With DFT-r2SCAN, we obtain for the (100) surface of BaAg6O4 (space group Pnna) (remark: perhaps lowered by a distortion) a γ_surf of 0.81 J/m^2.

With r²SCAN+rVV10, we obtain for Ag2SnF8 (space group C2/m) a crystal density of 5.39 g/cm3, a ΔE vs. competing phases of 31 meV atom⁻¹ and a cohesive energy Ec of 3.47 eV per atom.

Calculations on BaLaBi (space group I4/mmm, #139) with DFT-r2SCAN yield a formation energy of -0.96 eV per atom.

Calculations on MnGa₄ (space group Im3̄m, #229) with DFT-r2SCAN yield a crystal density of 6.42 g/cm3, a ΔE vs. competing phases of -36 meV atom⁻¹, a cohesive energy Ec of 3.06 eV per atom and a total DOS at the Fermi energy of 0.22 per eV per atom.

With r²SCAN+rVV10, we obtain for Na₆GaGe₂ (space group R3̄m, #166) a computed band-gap energy of 0.00 eV.

With DFT-HSE06, we obtain for Y₂Ti₃O₉ (space group Pnma, #62) a formation energy of -3.39 eV per atom.

With DFT-r2SCAN, we obtain for CaMg₃Si₄O₁₂ (space group C2, #5) a K0 of 104 GPa.

Calculations on Tl₂BaTe₂ (space group P3̄m1, #164) with G0W0 with spin-orbit coupling yield a computed band-gap energy of 2.15 eV.

Calculations on Y₂Te (space group I4/mmm, #139) (wavelength: 633, thickness: 10) with PBEsol, for the best-conducting or the mean polarisation (remark: above a zero of ε1 at 2.67 eV that is too damped to count) yield a lowest plasmon resonance energy (max-conductivity or avg. polarization) of 14.50 eV.

With r²SCANh, we obtain for Zn₂SiS₄ (space group I4̄2m, #121) (remark: without LO-TO splitting) a highest phonon wavenumber at q = 0 (without LO–TO splitting) of 536 cm-1.

With DFT-r2SCAN, we obtain for Mn₃PdS₆ (space group C2/m, #12) (temperature: 300) (remark: without scattering by electrons or spins) a phonon thermal conductivity κph in the direction where it is highest, from the Boltzmann equation with r2SCAN at room temperature of 2.30 W/m-K, an average lattice thermal conductivity κL at room temperature without isotope scattering (Boltzmann transport equation, r2SCAN) of 1.63 W/m-K, a BTE-calculated LTC along the a axis at room temperature using r2SCAN of 1.26 W/m-K, a phonon thermal conductivity along b at room temperature from r²SCAN Boltzmann transport calculations of 2.30 W/m-K and a κph ∥ c (300 K, BTE, r2SCAN) of 1.26 W/m-K.

Calculations on τ-boride Co₂₁Al₂B₆ with G0W0 from PBEsol yield an excited-electron lifetime at 2 eV from one-shot GW on top of PBEsol of 3.1 fs, an electron inelastic mean free path at 2 eV (G0W0 on top of PBEsol) of 1.0 nm, an electron inelastic mean free path at 5 eV (G0W0 on top of PBEsol) of 0.5 nm, a PBEsol+G0W0 quasiparticle lifetime of holes 2 eV below the Fermi level of 2.0 fs, a hole IMFP at 2 eV from PBEsol-based G0W0 of 0.2 nm and a majority-to-minority electron IMFP ratio λ↑/λ↓ at 2 eV from G₀W₀ with a PBEsol starting point of 4.2.

With optB86b-vdW, we obtain for ZrSnTe₄ (space group Cmc2₁, #36) a crystal density of 6.32 g/cm3 and a ΔE vs. competing phases of 35 meV atom⁻¹.

With DD-RSH-CAM with spin-orbit coupling, we obtain for BaLaCuTe₃ (space group Cmcm, #63) a computed band-gap energy of 1.31 eV.

With r²SCAN+U, we obtain for Ni-diopside (CaNiSi₂O₆) a lowest zone-center optical phonon frequency of 112 cm-1.

Calculations on PaVO₅ (space group Pbcm, #57) with r²SCAN+rVV10 yield a computed band-gap energy of 1.94 eV.

Calculations on MnMoN₂ (space group P6₃/mmc, #194) with DFT-r2SCAN yield a crystal density of 7.45 g/cm3, a ΔE vs. competing phases of -55 meV atom⁻¹ and a cohesive energy Ec of 5.26 eV per atom.

With an optimally tuned hybrid with spin-orbit coupling, we obtain for chalcopyrite magnesium silicon arsenide (space group I4̄2d, #122) a computed band-gap energy of 1.95 eV. Measurements on it find a band gap of 1.83 eV.

Calculations on Ti2Al4C5 (space group R-3m) with DFT-r2SCAN yield a volume of 10.9 Å3/atom.

With DFT-r2SCAN, we obtain for cubic Laves phase CaPt₂ a shear modulus μ of 65 GPa and a Young modulus of 171 GPa.

With PBEsol, harmonic, we obtain for double perovskite Ba₂ScSbO₆ a lowest Γ-point optical phonon frequency (PBEsol, negative if imaginary) of 102 cm-1, a highest zone-centre vibrational frequency in PBEsol neglecting LO–TO splitting of 740 cm-1, a PBEsol-calculated frequency of the lowest-lying cell-doubling phonon (negative for an unstable mode) of 91 cm-1, a most negative phonon frequency (PBEsol, 0 if no imaginary modes) of 0 cm-1, a PBEsol highest phonon frequency ω_max of 740 cm-1 and a PBEsol mean phonon frequency ⟨ω⟩ of 302 cm-1.

With DFT-r2SCAN, we obtain for Tm₄BS₃ (space group R3̄m, #166) a volume of 19.6 Å3/atom.

With DFT-r2SCAN, we obtain for FeZrSbO6 (space group P312) a phonon MFP at 50% of cumulative κL at room temperature from the Boltzmann transport equation with r2SCAN of 55.1 nm and a τ_4ph⁻¹/τ_tot⁻¹ for heat-carrying modes (r2SCAN-BTE, T = 300 K) of 3.0 %.

Calculations on La7Rh5 (space group C2/m) with isotropic Eliashberg theory in r²SCAN yield a superconducting critical temperature Tc (isotropic Migdal–Eliashberg, r2SCAN, with any spin–orbit coupling correction) of 0.8 K.

Calculations on Hf₂TiN₂ (space group R3̄m, #166) with DFT-r2SCAN yield a crystal density of 11.08 g/cm3, a ΔE vs. competing phases of 76 meV atom⁻¹, a cohesive energy Ec of 6.96 eV per atom and a total DOS at the Fermi energy of 0.324 per eV per atom.

With DFT-HSE06, we obtain for Mg8ZnN6 (space group P63/mcm) a computed direct gap Eg^dir of 2.20 eV, a crystal density of 3.08 g/cm3 and a ΔE vs. competing phases of 53 meV atom⁻¹.

Calculations on schafarzikite-type MgSb₂O₄ with Boltzmann equation in r²SCAN yield an off-diagonal share of the lattice thermal conductivity at room temperature from r2SCAN Boltzmann transport of 6.61 %, an anisotropy factor κ_lat(max)/κ_lat(min) at room temperature from the BTE with the r2SCAN meta-GGA of 1.73, a lowest principal lattice thermal conductivity at room temperature from the phonon Boltzmann equation with r2SCAN force constants of 3.63 W/m-K, a mean relative phonon linewidth at room temperature (BTE, r2SCAN) of 1.69 %, an isotropic average of the lattice thermal conductivity tensor at room temperature (Boltzmann transport, r2SCAN meta-GGA) of 4.51 W/m-K and a r²SCAN κl,avg at room temperature and grain size d = 20 nm of 2.21 W/m-K.

Calculations on the (101) surface plane of low-temperature Ni₃Sn₂ (no spin) with DFT-r2SCAN yield a work function of 4.65 eV.

Calculations on the (311) surface plane of Cu₄AgSn (space group F4̄3m, #216) with DFT-r2SCAN yield a γ_surf of 1.25 J/m^2.

With DFT-r2SCAN, we obtain for the (011̄5) surface plane of Y₃Te₂ (space group R3̄m, #166) a γ_surf of 0.45 J/m^2.

With r²SCAN+rVV10, we obtain for chalcopyrite MgGeSb₂ a K0 of 46 GPa.

Calculations on Cs₂CoSiO₄ (space group Cmc2₁, #36) with r²SCAN+U yield a volume of 18.6 Å3/atom. Experimentally, Cs2CoSiO4 (Cmc21) has a volume of 18.46 Å³/atom (diffraction).